* BeSiSb2 in #122: MS-B86bl theoretical smallest direct gap 1.060 eV
* arsenic triselenide (As2Se3) in #12: r2SCAN+D3(BJ) volume 24 Å³/atom; vs measured: volume = 23.13 Å³/atom (diffraction)
* TlAlCl2F4 in C2/m: PBEsol mean electron effective mass 0.78 m_e
* Rb4HCl2Br in #10, +1% [100] uniaxial strain: HSE06 longest distance from Cl to its first shell of neighbours 3.409 Å, mean transverse strain -0.291 %
* Fe2Co in #139, at 8 GPa: PBEsol+SOC density of states within about 0.2 eV of the Fermi level 0.562 states/eV per atom, largest spin moment on one atom 2.583 μB, largest orbital moment on one atom, in size 0.066 μB
* InGaS2Se in #8, +1.5% (001) biaxial strain: HSE06 theoretical band gap 1.4 eV
* BaPtNiAs2 in #119: AM05 density of states within about 0.2 eV of the Fermi level 0.806 states/eV per atom
* CuSbAs2 in #122: r2SCAN density of states within about 0.2 eV of the Fermi level 0.094 states/eV per atom
* In2Ga3Al2Sb7 in #160: PET-MAD-S 1.6 (machine-learned potential) elastic constant C44 21.44 GPa, Poisson's ratio (Hill average) 0.275, Vickers hardness (empirical estimate) 3.739 GPa, longitudinal speed of sound in a polycrystal 3.925 km/s, transverse speed of sound in a polycrystal 2.186 km/s, elastic Debye temperature 231.2 K
* CaZnIn in #139: PET-OMat-S (machine-learned potential) volume 26 Å³/atom
* CrSnS2 in #166: r2SCAN (remark: not the ground state) formation energy -0.8 eV/atom
* In2GaAs2Sb in #164: PET-MAD-S 1.6 (machine-learned potential) formation energy -0.1 eV/atom
* Na3CuAgAuC6 in #8: r2SCAN volume 18 Å³/atom
* Cd3ZnS4 in P3m1: PBEsol (remark: without LO-TO splitting) highest zone-center phonon frequency 323 cm-1
* silver dicyanamide (AgC2N3) in #62, uniaxial [001] strain of -3%, laterally clamped: GW (G0W0@PBE) theoretical smallest direct gap 5.545 eV
* Hf4PdZn in Cmmm: BLYP density of states within about 0.2 eV of the Fermi level 0.480 states/eV per atom